Measurements on SrFe12O19 (P63/mmc) find a = 5.884, c = 23.05 Å (magnetoplumbite). When SrFe12O19 [P63/mmc] is calculated with r2SCAN, the lattice parameter a is 5.864 angstrom and the c-axis lattice parameter is 22.73 angstrom.
We ran PBEsol on N substituting for O (site 7 of 8) in Hf2ZrTiO8 [Pm] (6.25% N) and found that its lattice parameter a is 5.506 angstrom, its b lattice parameter is 3.272 angstrom, its c-axis lattice parameter is 6.407 angstrom, its avg. dopant–NN distance (12 neighbors) is 2.409 angstrom and its change in average atomic volume is 0.474 %.
We ran r2SCAN on SrCaMgP2 [Cmc21] and found that its lattice parameter a is 4.271 angstrom, its b lattice parameter is 16.59 angstrom, its c-axis lattice parameter is 7.038 angstrom, its crystal density is 2.849 g/cm³, its mean nearest-neighbour (NN) spacing is 2.737 angstrom and its average distance between Mg and its 4 nearest neighbours is 2.604 angstrom.
We ran r2SCAN on a Hg(Al) center (site 1 of 2) in Al2 As6 B1 Ga3 [P1] (on 1 of 4 sublattice sites) and found that its lattice parameter a is 3.902 angstrom, its b lattice parameter is 6.798 angstrom, its c-axis lattice parameter is 10.46 angstrom, its avg. dopant–NN distance (4 neighbors) is 2.589 angstrom and its change in average atomic volume is 1.403 %.
We ran r2SCAN on ordered Ta0.5Nb1.5Co3Cu [Cm] and found that its lattice parameter a is 8.232 angstrom, its b lattice parameter is 4.803 angstrom and its c-axis lattice parameter is 8.189 angstrom.
We ran HSE06 on a Nb(In) center (site 1 of 2) in monoclinic indium vanadate [C2/m] (12.5% Nb-doped) and found that its lattice parameter a is 10.31 angstrom, its b lattice parameter is 9.391 angstrom, its c-axis lattice parameter is 7.052 angstrom, its avg. dopant–NN distance (6 neighbors) is 2.055 angstrom and its change in average atomic volume is -0.292 %.
We ran r2SCAN on CsAuS [Cmcm] and found that its lattice parameter a is 7.042 angstrom, its b lattice parameter is 8.513 angstrom, its c-axis lattice parameter is 6.801 angstrom, its crystal density is 5.897 g/cm³, its mean nearest-neighbour (NN) spacing is 2.733 angstrom and its closest atom–atom distance is 2.320 angstrom.
We ran r2SCAN+D3(BJ) on a W(As) center in As1 S2 Sb2 [C2/m] (on 1 of 6 sublattice sites) and found that its lattice parameter a is 10.67 angstrom, its b lattice parameter is 3.922 angstrom, its c-axis lattice parameter is 12.38 angstrom, its avg. dopant–NN distance (3 neighbors) is 2.559 angstrom and its change in average atomic volume is -2.586 %.
We ran r2SCAN on a Zn(Ga) center in ordered Ga0.5Al0.5As0.25Sb0.75 [P-4m2] (on 1 of 8 sublattice sites) and found that its lattice parameter a is 4.255 angstrom, its c-axis lattice parameter is 12.16 angstrom, its avg. dopant–NN distance (4 neighbors) is 2.567 angstrom and its change in average atomic volume is -0.272 %.
When a Ru(Cu) center in chalcopyrite copper gallium disulfide [I-42d] (on 1 of 10 sublattice sites) is calculated with r2SCAN, the lattice parameter a is 5.333 angstrom, the c-axis lattice parameter is 10.54 angstrom, the avg. dopant–NN distance (4 neighbors) is 2.373 angstrom and the change in average atomic volume is 0.790 %.
When Ni1 Ru1 Sn2 Ta2 [I-42d] is calculated with r2SCAN, the lattice parameter a is 6.082 angstrom, the c-axis lattice parameter is 12.12 angstrom, the crystal density is 11.24 g/cm³, the mean nearest-neighbour (NN) spacing is 2.604 angstrom and the closest atom–atom distance is 2.587 angstrom.
When Cs3 Cu1 Rb2 Sb2 [R-3m] is calculated with HSE06, the lattice parameter a is 6.377 angstrom, the c-axis lattice parameter is 29.29 angstrom, the crystal density is 4.235 g/cm³, the mean nearest-neighbour (NN) spacing is 3.329 angstrom and the average Sb nearest-neighbor distance is 2.523 angstrom.
When Ge1 Ni1 Pd5 Si2 [Amm2] is calculated with r2SCAN, the lattice parameter a is 3.525 angstrom, the b lattice parameter is 11.28 angstrom, the c-axis lattice parameter is 6.323 angstrom, the crystal density is 9.506 g/cm³, the mean nearest-neighbour (NN) spacing is 2.406 angstrom and the closest atom–atom distance is 2.311 angstrom.
We ran r2SCAN on Cu substituting for Ag in Ru2NiAg [Cmmm] (1 in 9) and found that its lattice parameter a is 5.131 angstrom, its b lattice parameter is 8.038 angstrom, its c-axis lattice parameter is 2.626 angstrom, its avg. dopant–NN distance (12 neighbors) is 2.622 angstrom and its change in average atomic volume is -1.004 %.
We ran r2SCAN+D3(BJ) on an In(Sn) center (site 2 of 3) in Hf1 S8 Sn3 [Pm] (on 1 of 6 sublattice sites) and found that its lattice parameter a is 6.409 angstrom, its b lattice parameter is 3.647 angstrom, its c-axis lattice parameter is 11.67 angstrom, its avg. dopant–NN distance (6 neighbors) is 2.613 angstrom and its change in average atomic volume is -1.217 %.
When a Sc(In) center in tetragonal Rb2KInF6 (on 1 of 4 sublattice sites) is calculated with HSE06, the lattice parameter a is 6.408 angstrom, the c-axis lattice parameter is 9.287 angstrom, the avg. dopant–NN distance (6 neighbors) is 2.024 angstrom and the change in average atomic volume is -0.661 %.